r2SCAN+SOC run on Ta3V3Si2 (space group R32) finished: DOS within ~0.4 eV of EF = 1.061 states/eV per atom
PET-OMat-S (machine-learned potential) run on In₂MgSr₃ (space group P4/mmm, tetragonal) (remark: doubtful: it relaxed to a cell whose proportions differ from the given one's by over 8%) finished: elastic stiffness c44 = 25.38 GPa, Hill-averaged Poisson ratio = 0.220, speed of sound (longitudinal, polycrystalline) = 3.472 km/s, transverse elastic wave velocity in the polycrystal = 2.080 km/s, Debye temperature derived from elastic moduli = 210.0 K
rVV10 run on MoWS₃Se (space group Pmn2₁, orthorhombic), two-dimensional (2D) nanosheet, 2 ML (remark: doubtful) finished: ionization potential = 5.79 eV
GGA-PBEsol run on Cs2UO2Cl4 (space group C2/m) finished: lattice parameter a = 11.87 Å, b-axis lattice constant = 7.607 Å, unit-cell parameter c = 5.814 Å; vs expt.: a = 11.788, b = 7.641, c = 5.769 Å (single crystal, 20 K, single-crystal X-ray diffraction, on the paper's own axes)
r2SCAN+rVV10 run on BiMnO3 (space group Pnma), (001) surface, 10.8 Å film finished: electron affinity = 4.49 eV
MACE-MPA-0 (machine-learned potential) run on Mg3PdAl3SnGe (space group P-6) finished: volume = 19.2 A^3/atom
GGA-PBEsol run on Mn2FeAl3 (space group P4/mmm) finished: transverse elastic wave velocity in the polycrystal = 4.153 km/s, Debye temperature derived from elastic moduli = 597.6 K
HSE06 hybrid DFT run on (100)-oriented Ni₂PdCo surface (space group I4̄m2, tetragonal), 5.4 Å slab finished: calculated Eg = 0.00 eV
GGA-PBEsol run on (100)-oriented Ru₅Nb₂Ta surface (space group Pbam, orthorhombic), 5.4 Å slab finished: DOS within ~0.2 eV of EF = 1.051 states/eV per atom
r2SCAN meta-GGA run on (010)-oriented NiY₂Ge₆ surface (space group Amm2, orthorhombic), 4.0 Å slab finished: DOS within ~0.2 eV of EF = 0.501 states/eV per atom
rev-vdW-DF2 run on Ir₂CaSi (space group I4₁/amd, tetragonal), substitutional lead on the silicon site, 1 in every 8 substituted finished: DOS within ~0.4 eV of EF = 0.474 states/eV per atom
r2SCAN meta-GGA run on ZrBa₂Li₂S₅ (space group C2/m, monoclinic), substitutional platinum on the lithium site, 1 in every 6 substituted finished: calculated largest Eg near the Fermi energy = 0.681 eV, calculated E_LUMO − E_HOMO = 0.267 eV
r2SCAN+D3(BJ) run on (100)-oriented Hf₅C₄N surface (space group C2/m, monoclinic), 4.7 Å slab (remark: doubtful: it includes the strain energy of another functional's geometry) finished: surface energy σ = 4.65 J/m2
optB88-vdW run on HfZrB4 (space group P6/mmm), (11-20) surface, 4.7 Å film finished: DOS within ~0.2 eV of EF = 0.399 states/eV per atom
sX-LDA run on (001)-oriented MgBaO₂ surface (space group Pnma, orthorhombic), 12.0 Å slab finished: calculated Eg = 3.97 eV
r2SCAN meta-GGA run on RuFeRhGa (space group F-43m), Mn substituting for Ru, 1 in 8 (remark: doubtful: it includes the strain energy of another functional's geometry) finished: substitution energy E_sub = 0.18 eV
r2SCAN meta-GGA run on L12 Ir₃Ta (space group Pm3̄m, cubic) finished: DOS within ~0.4 eV of EF = 0.355 states/eV per atom
r2SCAN meta-GGA run on Ti₃Sr₂O₈ (space group C2/m, monoclinic), substitutional scandium on the titanium site (site 2 of 2), 1 in every 6 substituted finished: calculated largest Eg near the Fermi energy = 3.122 eV, calculated E_LUMO − E_HOMO = 0.000 eV
rev-vdW-DF2 run on Cd₂Ge₂P₃As (space group C2, monoclinic), substitutional carbon on the arsenic site, 1 in every 4 substituted finished: calculated largest Eg near the Fermi energy = 0.589 eV, calculated E_LUMO − E_HOMO = 0.000 eV
PBEsol+DMFT run on ZrFeBr₆ (space group C2/m, monoclinic) finished: largest persistent d-electron local moment in the paramagnet = 3.910 μ_B, largest instantaneous d-shell moment m_inst = 3.946 μ_B
HSE06 hybrid DFT run on Pt₉NbSc₂ (space group P4/mmm, tetragonal), substitutional lutetium on the scandium site, 1 in every 4 substituted finished: DOS within ~0.4 eV of EF = 0.295 states/eV per atom
r2SCAN meta-GGA run on Ga₃SiSn₄Bi₄ (space group Cm, monoclinic) finished: DOS within ~0.4 eV of EF = 0.436 states/eV per atom, max. Γ phonon freq. (computed cell) = 184.1 cm^-1
SG4 run on AlCu₆Ag₅ (space group Cm, monoclinic), neutral hydrogen interstitial, 36-atom cell, chemical potentials of the pure elements (remark: doubtful: it includes the strain energy of another functional's geometry) finished: ΔEf = 0.25 eV
PBEsol+DMFT run on Hf2TiCrN4 (space group I-4m2), neutral Cr vacancy, 32-atom cell finished: largest persistent d-electron local moment in the paramagnet = 2.923 μ_B, largest instantaneous d-shell moment m_inst = 3.197 μ_B
HSE06 hybrid DFT run on Cd3ZnS3Se (space group Cm), (010) surface, 8.1 Å film finished: electron affinity = 3.78 eV
r2SCAN meta-GGA run on Zr₃Hf₃CN₅ (space group Pmm2, orthorhombic) finished: lattice parameter a = 3.239 Å, b-axis lattice constant = 4.564 Å, unit-cell parameter c = 9.732 Å
r2SCAN meta-GGA run on KGaPo2 (space group I4/mcm), Pb substituting for Ga, 1 in 8 (remark: doubtful) finished: total spin moment ms of the cell = 0.500 μ_B, maximum local spin moment = 0.051 μ_B
r2SCAN-L run on SnH₂F₂ (space group P2₁, monoclinic), two-dimensional (2D) nanosheet, 1 monolayer finished: direction-averaged hole mass mh (harmonic mean) = 2.399 m_0
r2SCAN+D3(BJ) run on Zr₃SSe₃Te₂ (space group Cm, monoclinic) finished: density ρ = 5.428 g cm⁻³, mean distance to the closest neighbouring atom = 2.688 Å, lattice parameter a = 14.26 Å, b-axis lattice constant = 3.839 Å, unit-cell parameter c = 9.324 Å, lattice angle β of the conventional cell = 106.9 °
HISS run on (101)-oriented IrCr surface (space group P4/mmm, tetragonal), 4.3 Å slab (remark: doubtful: it includes the strain energy of another functional's geometry) finished: surface energy σ = 2.83 J/m2
MACE-MPA-0 (machine-learned potential) run on Pt₃Te₈ (space group R3̄, rhombohedral) finished: elastic stiffness c44 = 33.28 GPa, Hill-averaged Poisson ratio = 0.268, speed of sound (longitudinal, polycrystalline) = 2.884 km/s, transverse elastic wave velocity in the polycrystal = 1.624 km/s, Debye temperature derived from elastic moduli = 180.5 K
GGA-PBEsol run on scheelite-type calcium molybdate, substitutional tin on the calcium site, 1 in every 4 substituted finished: substitution energy E_sub = 4.90 eV